Computed values

According to r2SCAN+rVV10, As2Ba6Cl3P [No. 12] has a m* of holes at 6° from the a-axis of 3.2 m0, a hole effective mass along [010] of 3.6 m0 and a m_h* (6° from c*) of 16 m0. According to DFT-r2SCAN, Ga4In [No. 69] has a distance between nearest gallium atoms of 2.73 Å and a nearest-neighbour In–Ga distance of 3.03 Å. According to DFT-HSE06, CdS [R3m] has a calculated bandgap energy of 2.21 eV. Measurements on CdS (P63mc) find a band gap of 2.42 eV. According to DFT-HSE06, Ag(O2)F [C2221] has a calculated smallest valence-to-conduction band separation at the same k-point of 2.43 eV. At the DFT-r2SCAN level, HgK [No. 2] shows a C44 of 6.9 GPa, a C55 of 4.7 GPa, a C66 of 4.0 GPa, a C14 of -1.3 GPa, a C15 of 1.7 GPa and a C16 of -0.2 GPa. At the DFT-r2SCAN level, Ag2Ca6Rh [No. 189] shows a volume per atom of 28.4 Å³ per atom. At the r2SCAN shifted to the HSE06 gap level, K2Be(SeO4)2·2H2O [No. 14] shows a long-wavelength refractive index of 1.56, a high-frequency dielectric constant of 2.43, a real refractive index (589 nm) of 1.57, a long-wavelength birefringence of 0.009, a birefringence value (Δn) at λ = 589 nm of 0.009 and a constringence of 62. According to DFT-r2SCAN, La2CoIr4As3 [P-4m2] has a size of the spin moment per cobalt atom with spin-orbit interaction included of 2.09 Bohr magnetons and a total spin magnetic moment with spin-orbit coupling of 2.48 μB per formula unit.